Calculated properties

Calculations on a tellurium-for-iodine substitution (Te$_{\mathrm{I}}$) (5-fold site) in CsCaI$_{3}$ (Cmcm) (1-in-18 replacement) with DD-RSH-CAM (remark: doubtful) yield a calculated max. energy gap near E$_{F}$ of 3.045 eV.
Calculations on Sr$_{2}$MnAsO$_{6}$ (I4/m) with HISS yield a calculated max. energy gap near E$_{F}$ of 1.181 eV, a calculated energy gap between occupied and unoccupied states of 1.181 eV and a largest on-site spin moment of 3.503 μ_B.
Calculations on a zinc-for-silicon substitution (Zn$_{\mathrm{Si}}$) in β-Si$_{3}$N$_{4}$ (P6$_{3}$/m) (1-in-12 replacement) with DD-r²SCANH (remark: doubtful: the moment doesn't fit the electron count, so bands are partly filled on this k-mesh) yield a calculated max. energy gap near E$_{F}$ of 4.075 eV, a calculated energy gap between occupied and unoccupied states of 0.000 eV, a total magnetic moment per cell of 1 μ_B and a largest on-site spin moment of 0.557 μ_B. Experiment gives undoped Si3N4 (c (cubic), Fd-3m) a band gap of 4.8 eV.
With DFT-PBEsol, we obtain for a neutral Cd vacancy (site 2 of 3) in Cd5HgTe6 (R3) (24-atom cell) (remark: doubtful: the moment doesn't fit the electron count, so bands are partly filled on this k-mesh) a calculated max. energy gap near E$_{F}$ of 0.458 eV and a calculated energy gap between occupied and unoccupied states of 0.000 eV.
Calculations on a neutral Cl vacancy in ZrCl2I2 (P2/c) (30-atom cell) with HSE06+D3(BJ) yield a calculated max. energy gap near E$_{F}$ of 1.736 eV, a calculated energy gap between occupied and unoccupied states of 1.081 eV, a total magnetic moment per cell of 1 μ_B and a largest on-site spin moment of 0.508 μ_B.
Calculations on TiSn$_{4}$S$_{7}$Se$_{3}$ (P3m1) with r²SCAN+rVV10 yield a calculated max. energy gap near E$_{F}$ of 0.487 eV and a calculated energy gap between occupied and unoccupied states of 0.487 eV.
With r²SCANh, we obtain for a gadolinium-for-indium substitution (Gd$_{\mathrm{In}}$) in roquesite (CuInS$_{2}$) (1-in-8 replacement) a calculated max. energy gap near E$_{F}$ of 1.199 eV, a calculated energy gap between occupied and unoccupied states of 1.199 eV, a total magnetic moment per cell of 7 μ_B and a largest on-site spin moment of 6.826 μ_B. In the lab, undoped CuInS2 (chalcopyrite, I-42d) shows a band gap of 1.53 eV (300 K).
With PBE0, we obtain for Pb substituting for Ni in BaNiO3 (P63mc) (1 in 6) a calculated max. energy gap near E$_{F}$ of 3.882 eV and a calculated energy gap between occupied and unoccupied states of 3.882 eV.
Calculations on MgTiF$_{6}$ (R$\bar{3}$) with r²SCAN+D3(BJ)-ATM yield a calculated max. energy gap near E$_{F}$ of 5.431 eV and a calculated energy gap between occupied and unoccupied states of 5.431 eV.
Calculations on Na3MoCl6 (P-31c) with DSH yield a calculated max. energy gap near E$_{F}$ of 6.439 eV, a calculated energy gap between occupied and unoccupied states of 6.439 eV and a largest on-site spin moment of 2.396 μ_B.
Calculations on a copper-for-gallium substitution (Cu$_{\mathrm{Ga}}$) in GaS (R$\bar{3}$m) (1-in-14 replacement) with HSE06+D3(BJ) yield a calculated max. energy gap near E$_{F}$ of 1.255 eV and a calculated energy gap between occupied and unoccupied states of 0.950 eV. In experiments on GaS (3-layer polytype, R-3m), the band gap is 2.55 eV (film, room-temperature photoluminescence).
With r²SCANh, we obtain for a sulfur-for-nitrogen substitution (S$_{\mathrm{N}}$) (4-fold site) in LiCaMgSiN$_{3}$ (C2/m) (1-in-12 replacement) a calculated max. energy gap near E$_{F}$ of 2.474 eV, a calculated energy gap between occupied and unoccupied states of 1.340 eV, a total magnetic moment per cell of 1 μ_B and a largest on-site spin moment of 0.068 μ_B. When LiCaMgSiN3 (C2/m) is measured, the band gap is 4.6 eV (powder, doped, UV/vis reflectance edge).
Calculations on an aluminum-for-tin substitution (Al$_{\mathrm{Sn}}$) in PbSnO$_{3}$ (R$\bar{3}$) (1-in-8 replacement) with DFT-PBEsol (remark: doubtful: it relaxed to a cell whose proportions differ from the given one's by over 8%) yield a calculated max. energy gap near E$_{F}$ of 2.696 eV and a calculated energy gap between occupied and unoccupied states of 0.000 eV. Experiment gives undoped PbSnO3 (Fd-3m) a band gap of 2.8 eV (powder, UV-vis diffuse reflectance).
Calculations on rhombohedral LaAlO$_{3}$ with HSE12s yield a calculated max. energy gap near E$_{F}$ of 5.759 eV and a calculated energy gap between occupied and unoccupied states of 5.759 eV. Experimentally, it has a band gap of 5.6 eV (perovskite).
With DFT-HSE06, we obtain for a silicon-for-phosphorus substitution (Si$_{\mathrm{P}}$) (site 4 of 7) in In$_{3}$Ga$_{4}$P$_{7}$ (R3m) (14.3% Si doping) a calculated max. energy gap near E$_{F}$ of 0.344 eV and a calculated energy gap between occupied and unoccupied states of 0.000 eV.
With HISS, we obtain for LiFeO$_{3}$ (P1) (remark: not the ground state) a calculated max. energy gap near E$_{F}$ of 2.899 eV, a calculated energy gap between occupied and unoccupied states of 2.899 eV and a largest on-site spin moment of 2.781 μ_B.
Calculations on a neutral S vacancy in CsIrS2 (P63/mmc) (32-atom cell) with DFT-HSE06 yield a calculated max. energy gap near E$_{F}$ of 1.512 eV and a calculated energy gap between occupied and unoccupied states of 1.512 eV.
Calculations on Al$_{6}$N$_{5}$P (P31m) with GAM yield a calculated max. energy gap near E$_{F}$ of 3.512 eV and a calculated energy gap between occupied and unoccupied states of 3.512 eV.
With AM05, we obtain for a bismuth-for-selenium substitution (Bi$_{\mathrm{Se}}$) (next to 1 Ba, 3 Sn and 2 Sr) in BaSrSn$_{2}$Se$_{4}$ (P2/m) (1-in-16 replacement) a calculated max. energy gap near E$_{F}$ of 0.608 eV and a calculated energy gap between occupied and unoccupied states of 0.000 eV.
Calculations on a selenium-for-bromine substitution (Se$_{\mathrm{Br}}$) in NaIBr$_{2}$ (P6$_{3}$/mmc) (1-in-16 replacement) with DFT-PBEsol yield a calculated max. energy gap near E$_{F}$ of 0.951 eV and a calculated energy gap between occupied and unoccupied states of 0.000 eV.
With HSE06+D3(BJ), we obtain for monoclinic As$_{2}$Se$_{3}$ a calculated max. energy gap near E$_{F}$ of 2.084 eV and a calculated energy gap between occupied and unoccupied states of 2.084 eV. As measured, it has a band gap of 1.85 eV.
With DFT-HSE06, we obtain for a neutral Al-on-Ga antisite (site 2 of 2) in Ga4Al3As7 (R3) (42-atom cell) a calculated max. energy gap near E$_{F}$ of 2.063 eV and a calculated energy gap between occupied and unoccupied states of 2.063 eV.
Calculations on SiGe (Amm2) ((10$\bar{1}$0) biaxial strain, ε$_{∥}$ = +1.5%) with GW (G0W0@PBEsol) yield a calculated max. energy gap near E$_{F}$ of 0.634 eV and a calculated energy gap between occupied and unoccupied states of 0.634 eV. When Si0.5Ge0.5 (alloy, amorphous) is measured, the optical gap is 1.45 eV (film, hydrogenated a-Si,Ge:H, about 50 at.% Ge, glow discharge, Tauc plot).
Calculations on MgZnO$_{2}$ (P3m1) with DFT-r2SCAN yield a calculated max. energy gap near E$_{F}$ of 2.308 eV and a calculated energy gap between occupied and unoccupied states of 2.308 eV. Experiment gives Mg0.5Zn0.5O (alloy) a band gap of 4.5 eV (film, metastable solid solution).
Calculations on a niobium-for-tantalum substitution (Nb$_{\mathrm{Ta}}$) (site 2 of 2) in calciotantite (CaTa$_{4}$O$_{11}$) (1-in-8 replacement) with r²SCAN+D3(BJ)-ATM yield a calculated max. energy gap near E$_{F}$ of 3.863 eV and a calculated energy gap between occupied and unoccupied states of 3.863 eV. Measurements on undoped CaTa4O11 (P6322) find a band gap of 4.4 eV (powder).
With DFT-r2SCAN, we obtain for KNaHgTe$_{2}$ (I$\bar{4}$m2) a calculated max. energy gap near E$_{F}$ of 0.594 eV and a calculated energy gap between occupied and unoccupied states of 0.594 eV.
Calculations on a neutral P-on-Sb antisite (site 2 of 4) in GaAl2PSb2 (P1) (24-atom cell) with DFT-r2SCAN yield a calculated max. energy gap near E$_{F}$ of 0.669 eV and a calculated energy gap between occupied and unoccupied states of 0.669 eV.
Calculations on a nitrogen-for-arsenic substitution (N$_{\mathrm{As}}$) (site 4 of 4) in Ga$_{7}$PAs$_{4}$Sb$_{2}$ (Imm2) (1-in-8 replacement) with DFT-HSE06 yield a calculated max. energy gap near E$_{F}$ of 0.558 eV and a calculated energy gap between occupied and unoccupied states of 0.558 eV.
With evGW0@r²SCAN, we obtain for a platinum-for-cadmium substitution (Pt$_{\mathrm{Cd}}$) in Sr2PbO4-type Cd$_{2}$SnO$_{4}$ (1-in-8 replacement) a calculated max. energy gap near E$_{F}$ of 1.393 eV and a calculated energy gap between occupied and unoccupied states of 1.393 eV.
Calculations on Ba$_{2}$BiTaO$_{6}$ (R$\bar{3}$) with DFT-HSE06 yield a calculated max. energy gap near E$_{F}$ of 3.618 eV and a calculated energy gap between occupied and unoccupied states of 3.618 eV. In the lab, Ba2BiTaO6 (R-3) shows a band gap of 3.2 eV (film, 40 nm, optical absorption).
Calculations on a neutral lead-on-tin antisite (Pb$_{\mathrm{Sn}}$) in Pb$_{3}$SnSe$_{3}$Te (Amm2) (32 atoms/cell) with DFT-HSE06 yield a calculated max. energy gap near E$_{F}$ of 0.257 eV and a calculated energy gap between occupied and unoccupied states of 0.257 eV.
Calculations on a bismuth-for-tellurium substitution (Bi$_{\mathrm{Te}}$) (site 1 of 3) in HgZn$_{4}$Te$_{5}$ (I$\bar{4}$m2) (1-in-25 replacement) with DD-RSH-CAM yield a calculated max. energy gap near E$_{F}$ of 1.255 eV and a largest on-site spin moment of 0.146 μ_B.